First-principles data

compound, space group, case, theory, remark, result, experiment
NiCo5Pd2, P3m1, "+3% (0001) biaxial strain, out-of-plane dimension fixed", DFT (r2SCAN), -, magnetization M 1.3 Bohr magnetons per atom, -
VFeN2, P-4m2, -1% uniaxial strain parallel to [100], DFT (PBEsol), -, mean atomic volume 10 A^3/atom, -
ordered Sc0.5In0.5N, R-3m, -1.5% uniaxial strain parallel to [0001], HSEsol+SOC, -, theoretical band gap E_g 3.1 eV, -
wurtzite GaAs, P63mc, with the lattice vectors of AlAs, DFT (PBEsol), -, lowest zone-centre optic mode frequency (negative when imaginary) 57.24 1/cm, -
Sr2HfTiO6, Pmm2, +3% biaxial strain in the (010) plane, DFT (PBEsol), -, mean atomic volume 13 A^3/atom, -
Ag2CuIn, P3m1, at a pressure of 4 GPa, PET-OMAD-S (machine-learned potential), -, mean atomic volume 16 A^3/atom, -
ordered Mg0.5Cd0.5CuO2, Pm, shear strain of +1.2% between the [010] and [100] directions, DFT (PBEsol), -, magnetization M 0.1 Bohr magnetons per atom, -
wurtzite AlN, P63mc, -0.5% uniaxial strain along [1-100], HSE06@PBE, -, theoretical smallest direct gap 5.577 eV, unstrained AlN (P63mc): band gap = 6.23 eV (300 K)
CuFeOS, P3m1, -, DFT (PBE), not the ground state, E_f -0.5 eV/atom, -
Ta2PdS6, C2/m, -, DFT-LDA, -, DOS within ~0.2 eV of E_F 0.150 states/eV per atom, -
AlSb, -, (001)-plane biaxial strain: +3%, DFT (r2SCAN), -, strain energy 13.70 meV per atom; half-trace of the in-plane stress tensor (compression negative) 2.423 GPa, -
PdSe2, Pa-3, -0.75% biaxial strain in the (110) plane, PET-OMAD-S (machine-learned potential), -, mean atomic volume 19 A^3/atom, unstrained PdSe2 (Pbca): volume = 21.20 Å³/atom (diffraction)
In5GaP6, P31m, -, DFT (PBEsol), -, lowest zone-centre optic mode frequency (negative when imaginary) 52.82 1/cm, -
ordered In0.5Al0.5As0.5Sb0.5, Pmm2, -, AM05, -, mean atomic volume 29 A^3/atom, -
InAuAlAs3, Cm, -, DFT (PBEsol), -, DOS within ~0.2 eV of E_F 0.454 states/eV per atom, -
ReSeTe, P-6m2, -, PBE+D3(BJ), -, DOS within ~0.2 eV of E_F 0.854 states/eV per atom; spin polarization around the Fermi energy 14.76 %; highest spin moment of any atom 0.418 Bohr magnetons, -